Calculated properties

[DFT-r2SCAN] Lu2Si2O7 (C2/m): volume per atom = 12.5 Å³/atom; vs measured: volume = 12.51 Å³/atom (293 K, diffraction)